DFT results

- orthorhombic Ni₂Pt₂CoFe₃ in Pmmm: EAM (force field) (remark: without LO-TO splitting) highest Γ-point phonon frequency 278 cm⁻¹
- Mg5Ni6Al in Immm: DFT-PBEsol (remark: without LO-TO splitting) highest Γ-point phonon frequency 345 cm⁻¹
- orthorhombic Co₅Cr₂Mn in Cmmm: SevenNet-0 (machine-learned potential) (remark: without LO-TO splitting) highest Γ-point phonon frequency 251 cm⁻¹
- rhombohedral ordered Ca₀.₅Sr₀.₅S₀.₅Te₀.₅ in R3m: DFT-PBEsol (remark: without LO-TO splitting) highest Γ-point phonon frequency 218 cm⁻¹
- cubic InCo₂Mn in Fm3̄m: DFT-PBEsol (remark: without LO-TO splitting) highest Γ-point phonon frequency 249 cm⁻¹
- tetragonal Al₂PdF₅ in P4/mmm: SevenNet-l3i5 (machine-learned potential) (remark: without LO-TO splitting) highest Γ-point phonon frequency 490 cm⁻¹
- orthorhombic GaMn₄Sr₂Si₃ in Amm2: PET-OMat-S (machine-learned potential) (remark: without LO-TO splitting) highest Γ-point phonon frequency 360 cm⁻¹
- 4H-zinc sulfide, +2% uniaxial strain parallel to [0001]: DFT-PBEsol (remark: without LO-TO splitting) highest Γ-point phonon frequency 331 cm⁻¹; vs experiment: unstrained ZnS (F-43m): highest zone-centre phonon = 278 cm⁻¹ (at 16 K, by Raman scattering)
- cubic TaNa₂Br₆ in Fm3̄m: SevenNet-l3i5 (machine-learned potential) (remark: without LO-TO splitting) highest Γ-point phonon frequency 211 cm⁻¹
- rhombohedral Cu₂Pt₃Rh₂ in R3m: PET-OMat-S (machine-learned potential) (remark: without LO-TO splitting) highest Γ-point phonon frequency 248 cm⁻¹
- Au2MnGeSe4 in I-42m: DFT-PBEsol (remark: without LO-TO splitting) highest Γ-point phonon frequency 232 cm⁻¹
- hexagonal Cu₃Ta in P6̄m2: DFT-r2SCAN (remark: without LO-TO splitting) highest Γ-point phonon frequency 242 cm⁻¹
- tetragonal Ni₆PtW in P4/mmm: PET-OMat-S (machine-learned potential) (remark: without LO-TO splitting) highest Γ-point phonon frequency 256 cm⁻¹
- tetragonal GaAu₄ in I4̄2m: PET-OMat-S (machine-learned potential) (remark: without LO-TO splitting) highest Γ-point phonon frequency 208 cm⁻¹
- tetragonal Cu₃NbV₂ in P4/mmm: DFT-r2SCAN (remark: without LO-TO splitting) highest Γ-point phonon frequency 274 cm⁻¹
- tetragonal Mo₇Cr in P4/mmm: PET-OMat-S (machine-learned potential) (remark: without LO-TO splitting) highest Γ-point phonon frequency 259 cm⁻¹
- UAg2 in Cmcm: SevenNet-0 (machine-learned potential) (remark: without LO-TO splitting) highest Γ-point phonon frequency 176 cm⁻¹
- tetragonal ordered AgAl₀.₅Ga₀.₅S₂ in I4̄: PET-MAD-S 1.6+D3(BJ) (machine-learned potential) (remark: without LO-TO splitting) highest Γ-point phonon frequency 430 cm⁻¹
- triclinic C₁₁H₁₂FIN₄O₃ in P1, 1 GPa: MACE-MPA-0+D3(BJ) (machine-learned potential) (remark: without LO-TO splitting) highest Γ-point phonon frequency 3627 cm⁻¹
- monoclinic Nb₂CrZrC₄ in C2/m: MACE-MPA-0 (machine-learned potential) (remark: without LO-TO splitting) highest Γ-point phonon frequency 669 cm⁻¹
- triclinic C₂₆H₁₇F₂NO₄ in P1̄: SevenNet-0+D3(BJ) (machine-learned potential) (remark: doubtful: the cell isn't fully relaxed; without LO-TO splitting) highest Γ-point phonon frequency 3296 cm⁻¹
- Be2Sn2P3As in C2: vdW-DF2 (remark: without LO-TO splitting) highest Γ-point phonon frequency 502 cm⁻¹
- rhombohedral FeSc₂BaO₆ in R3̄: PET-OMat-S (machine-learned potential) (remark: without LO-TO splitting) highest Γ-point phonon frequency 586 cm⁻¹
- trigonal ordered YPt₂In₀.₅Ga₀.₅ in P3̄m1: PET-OMat-S (machine-learned potential) (remark: without LO-TO splitting) highest Γ-point phonon frequency 182 cm⁻¹
- Co3NiAl4 in P3m1: rVV10 (remark: without LO-TO splitting) highest Γ-point phonon frequency 349 cm⁻¹
- Cd7ZnSeTe7 in R3m: MACE-MPA-0 (machine-learned potential) (remark: without LO-TO splitting) highest Γ-point phonon frequency 173 cm⁻¹
- tetragonal Pd₈W in I4/mmm: EAM (force field) (remark: without LO-TO splitting) highest Γ-point phonon frequency 181 cm⁻¹
- orthorhombic W₂ZrC₃ in Immm: PET-OMAD-S (machine-learned potential) (remark: without LO-TO splitting) highest Γ-point phonon frequency 674 cm⁻¹
- triclinic C₄H₅BrClN₃ in P1̄, 1 GPa: rVV10 (remark: without LO-TO splitting) highest Γ-point phonon frequency 3395 cm⁻¹
- tetragonal Bi₂CuFeAg₂O₈ in P4̄: DFT-r2SCAN (remark: without LO-TO splitting) highest Γ-point phonon frequency 587 cm⁻¹
- trigonal CoFe₂La₆Ba₃ in P3̄1m: DFT-PBEsol (remark: without LO-TO splitting) highest Γ-point phonon frequency 135 cm⁻¹
- monoclinic La₃AsS₃ in P2₁/m: DFT-r2SCAN (remark: without LO-TO splitting) highest Γ-point phonon frequency 319 cm⁻¹